formula	symmetry	system	expt.	method	result
BSe	R-3m	-	-	HSE06	calculated lowest direct bandgap 3.92 eV
Al2CO (aluminum monoxycarbide)	I-42d, No. 122	(103) slab	-	r²SCAN+rVV10	γ_surf 2.5 J m⁻²
Mg2RuIrO6	R3, No. 146	-	-	r2SCAN	ΔH_f -1.8 eV per atom
Mg3Te2I2	P-3m1, No. 164	-	-	r²SCAN+rVV10	bulk elastic modulus 27 GPa
HfSe2 (hafnium diselenide)	R-3m, No. 166	gap: HSE06, wavelength: 248, period: 100, width: 30, height: 150	-	r²SCAN with the gap of HSE06, with independent particles	optical constant n of the film at a wavelength of 248 nm 2.69; optical constant k of the film at 248 nm 0.68
CuPd3O4	Pnnm, No. 58	-	-	r²SCAN+U	mass per unit volume 7.69 g cm⁻³
CuFe2S3	Cmc2_1, No. 36	-	CuFe2S3 (orthorhombic cubanite, Pnma): ordered moment = 3.2 μB (single crystal, for Fe, neutron diffraction)	r2SCAN	largest local moment 3.28 μB; spontaneous magnetization 0.00 T; FM stabilisation energy against the most favourable competing order -267 meV per magnetic atom
PbCdSiS4	P212121	-	-	HSE06	calculated energy gap 3.1 eV
SrB2O4 (strontium metaborate)	Pbcn, No. 60	-	-	r²SCAN0	calculated energy gap 7.9 eV
KGaO2	I-42d	-	-	r2SCAN	ΔH_f -2.0 eV per atom
chalcopyrite magnesium silicon phosphide	-	-	volume = 20.65 Å³/atom (diffraction)	r²SCANh	volume 21 A^3/atom
Cu2ZnMn5Te8	P-4m2, No. 115	-	-	r2SCAN	volume 29 A^3/atom
Ba3Al2Sb4	Pnma, No. 62	temperature: 900, doping: 19	-	r²SCAN with spin-orbit coupling	m*_cond (10¹⁹ electrons/cm³, 900 K) 1.84 mₑ; doping-optimised n-type power factor along the most favourable axis at 900 K for a 10 fs scattering time 21.9 μW/(cm K²); hole conductivity effective mass at 900 K and a carrier concentration of 10¹⁹ cm⁻³ 0.81 mₑ; p-type PF_max (900 K, τ = 10 fs) 13.0 μW/(cm K²); maximum p-type power factor along the best axis at 900 K (τ = 10 fs) 27.3 μW/(cm K²)
K3In3Ge12Si8	Pm-3n, No. 223	-	-	HSE06	calculated lowest direct bandgap 1.16 eV
K3Ba2N	P-3m1, No. 164	-	-	r2SCAN	minimum principal-axis plasma energy ħω_p,min 0.59 eV; plasma frequency anisotropy ω_p,mid/ω_p,max along the principal axes 1; solar absorptance of a flat surface 48 %; daylight transmittance at a film thickness of 10 nm 81 %; negative of the ratio of the real to the imaginary part of the permittivity at 633 nm 0.53; reflectivity at 633 nm 36 %
MnAg3	I4/mmm	(112) surface	-	r2SCAN	E_vac − E_F 4.2 eV
KIn4(PF6)4Br	I4, No. 79	-	-	HSE06	calculated lowest direct bandgap 5.01 eV
pseudowollastonite-type strontium germanate	C2/c, No. 15	-	-	r2SCAN	m*_DOS,e 0.45 mₑ; hole density-of-states effective mass 6.28 mₑ; smallest splitting between the lowest and next conduction bands near the conduction band minimum 1.26 eV; smallest principal value of the conduction-band effective mass tensor 0.45 mₑ; effective electron mass m_n* in the direction of largest mass 0.46 mₑ; energy separation between the CBM and the opposite-spin conduction band edge 0.00 eV
NaC4	Immm	-	-	optB86b-vdW	volume 15 A^3/atom
Al2Mo3O12 (aluminum molybdate)	Ia-3d, No. 230	-	-	HSE06	calculated lowest direct bandgap 5.22 eV; calculated SOC-corrected band gap 5.15 eV
Ti4B2S3	P-6m2, No. 187	-	-	r2SCAN	volume 13 A^3/atom
Ba2BiAlTe2Se3	Pnma, No. 62	-	-	r2SCAN	ΔH_f -1.4 eV per atom
Nb3Be2Ge2	Immm, No. 71	-	-	PBEsol	ΔH_f -0.4 eV per atom
Cs2(NO3)Br	Pnma, No. 62	(011) slab	-	r²SCAN+rVV10	γ_surf 0.2 J m⁻²
Tl3BaGaTe4	P-43n, No. 218	temperature: 300	-	Boltzmann equation in PET-MAD, on a structure that the potential relaxed and DFT didn't	mean ratio of phonon linewidth to phonon frequency at 300 K from the Boltzmann equation with MLIP force constants 9.06 %
Ca4ZrN3	P2_1/m, No. 11	-	-	r2SCAN	bulk elastic modulus 59 GPa
ScTiCuAl4Si	Pmm2, No. 25	spin-orbit: if heavy	-	r2SCAN	r2SCAN resistivity of a square wire of width 8 nm at 300 K, including any spin-orbit correction 21.5 μΩ cm
LiMgMn2GeAs	P4mm, No. 99	-	-	r2SCAN	mass per unit volume 4.60 g cm⁻³; decomposition energy ΔE_d (compound minus competing phases) 50 meV atom⁻¹; cohesive energy (E_coh) 3.24 eV per atom; total DOS at the Fermi energy 0.17 per eV per atom
L12 PdCu3	Pm-3m	(211) surface	-	r2SCAN	γ_surf 1.8 J m⁻²
Ni3Be3P	R3m, No. 160	-	-	r2SCAN	ΔH_f -0.4 eV per atom
Cs2Sn5Si3B16N16F24	P1, No. 1	-	-	HSE06	calculated lowest direct bandgap 5.36 eV; calculated SOC-corrected band gap 5.25 eV; mass per unit volume 2.78 g cm⁻³; decomposition energy ΔE_d (compound minus competing phases) 21 meV atom⁻¹
LiBi3	Pmmm, No. 47	-	-	r2SCAN	mass per unit volume 8.95 g cm⁻³; decomposition energy ΔE_d (compound minus competing phases) 81 meV atom⁻¹; cohesive energy (E_coh) 2.23 eV per atom; total DOS at the Fermi energy 0.41 per eV per atom